Simulation summary

| crystal | space group | case | measured | theory | result |
|---|---|---|---|---|---|
| Pt7ZnSi2 | I4/mmm | Ag substituting for Pt (11-fold site), 1 in 21 | - | DFT (r2SCAN) | unit cell dimension a 3.965 angstrom; cell parameter along the c axis 19.45 angstrom; ⟨d⟩ from the doped site to its 2 NNs 2.571 angstrom; relative variation of the volume per atom 0.521 % |
| Rh₃BSn | P4/mbm, no. 127 | - | - | DFT (r2SCAN) | unit cell dimension a 5.722 angstrom; cell parameter along the c axis 4.249 angstrom; ρ 10.46 g/cm^3; mean NN distance 2.197 angstrom; shortest interatomic distance 2.078 angstrom |
| intermetallic SrAg₃Al₂ | P6/mmm, no. 191 | substitutional lanthanum on the strontium site, La doping level: 25% | - | DFT (r2SCAN) | unit cell dimension a 5.796 angstrom; cell parameter along the c axis 4.240 angstrom; ⟨d⟩ from the doped site to its 18 NNs 3.491 angstrom; relative variation of the volume per atom -0.451 % |
| strontium silver sulfide SrAg₂S₂ | P-3m1, no. 164 | - | - | DFT (r2SCAN) | unit cell dimension a 4.283 angstrom; cell parameter along the c axis 7.020 angstrom |
| palladium boride Pd₃B | Pnma, no. 62 | - | a = 5.464, b = 7.563, c = 4.851 Å (polycrystal, 293 K, Guinier powder X-ray diffraction, on the paper's own axes) | DFT (r2SCAN) | unit cell dimension a 5.477 angstrom; unit-cell edge length b 7.645 angstrom; cell parameter along the c axis 4.856 angstrom |
| 2H-NbS₂ | P6₃/mmc, no. 194 | substitutional bromine on the sulfur site, Br doping level: 25% | - | r2SCAN+rVV10 | unit cell dimension a 3.355 angstrom; cell parameter along the c axis 12.33 angstrom; ⟨d⟩ from the doped site to its 3 NNs 2.653 angstrom; relative variation of the volume per atom 3.401 % |
| cerium palladium germanide CePd₂Ge₂ | I4/mmm, no. 139 | - | a = 4.369, c = 10.055 Å (CeAl2Ga2 type) | DFT-PBEsol | unit cell dimension a 4.239 angstrom; cell parameter along the c axis 10.15 angstrom |
| Cr3CN | Cmcm | O substituting for N, 1 in 6 | - | DFT (r2SCAN) | unit cell dimension a 2.731 angstrom; unit-cell edge length b 9.208 angstrom; cell parameter along the c axis 6.990 angstrom; ⟨d⟩ from the doped site to its 6 NNs 2.068 angstrom; relative variation of the volume per atom 0.779 % |
| barium gold antimonide Ba₂AuSb | - | thin (110)-oriented layer, ~12 Å thick, indexed on the ordered crystal's axes | - | DFT-PBEsol | unit cell dimension a 5.732 angstrom; unit-cell edge length b 8.107 angstrom; mean NN distance 3.351 angstrom; thickness d from the bottommost to the topmost atom 8.585 angstrom |
| hexagonal Ga₂S₃ | - | substitutional arsenic on the sulfur site (site 1 of 3), substituted fraction x = 1/18 | - | DFT (r2SCAN) | unit cell dimension a 6.490 angstrom; cell parameter along the c axis 18.20 angstrom; ⟨d⟩ from the doped site to its 3 NNs 2.420 angstrom; relative variation of the volume per atom 0.596 % |
| Cu₃PS₂Se₂ | Pmn2₁, no. 31 | - | - | DFT (r2SCAN) | unit cell dimension a 7.370 angstrom; unit-cell edge length b 6.510 angstrom; cell parameter along the c axis 6.238 angstrom |
| lanthanum sulfide La₂S₃ | R-3c, no. 167 | - | La2S3 (phase not stated): density 4.93 g/cm³ | hybrid DFT (HSE06) | unit cell dimension a 7.332 angstrom; cell parameter along the c axis 19.03 angstrom; ρ 4.205 g/cm^3; mean NN distance 2.859 angstrom; avg. distance from La to its 6 NNs 2.896 angstrom |
| cerium cobalt germanide CeCoGe₃ | I4mm, no. 107 | substitutional zirconium on the cerium site, substituted fraction x = 1/5 | - | DFT (r2SCAN) | unit cell dimension a 4.265 angstrom; cell parameter along the c axis 9.675 angstrom; ⟨d⟩ from the doped site to its 17 NNs 3.227 angstrom; relative variation of the volume per atom -1.220 % |
| intermetallic Fe₃Co₄ | R-3m, no. 166 | substitutional copper on the cobalt site (site 2 of 2), substituted fraction x = 1/16 | - | DFT (r2SCAN) | unit cell dimension a 4.006 angstrom; cell parameter along the c axis 17.17 angstrom; ⟨d⟩ from the doped site to its 14 NNs 2.620 angstrom; relative variation of the volume per atom 0.307 % |
| NiAs-type AuSn | - | substitutional platinum on the gold site, substituted fraction x = 1/16 | - | DFT (r2SCAN) | unit cell dimension a 4.337 angstrom; cell parameter along the c axis 5.604 angstrom; ⟨d⟩ from the doped site to its 8 NNs 2.791 angstrom; relative variation of the volume per atom -0.765 % |
| pyrite-type PtP₂ | - | substitutional arsenic on the phosphorus site, substituted fraction x = 1/32 | - | DFT (r2SCAN) | unit cell dimension a 5.732 angstrom; ⟨d⟩ from the doped site to its 4 NNs 2.410 angstrom; relative variation of the volume per atom 0.478 % |